First-principles data

We ran HSE06+D3 on BiOBr in Pnma and found that its V/N is 21.0 Å³ per atom. As measured, BiOBr (P4/nmm) has a volume of 20.64 Å³/atom (diffraction).
When Na2BeTiO4 in I-4 is calculated with DFT (r2SCAN), the V/N is 11.8 Å³ per atom.
When Na₂Sm₃Hg₂Tl₂ in I4/mmm is calculated with DFT (r2SCAN), the V/N is 27.8 Å³ per atom.
We ran DFT (PBEsol) on Li₂Pd in I4/mmm and found that its V/N is 13.7 Å³ per atom. In the lab, Li2Pd (P6/mmm) shows a volume of 14.09 Å³/atom (diffraction).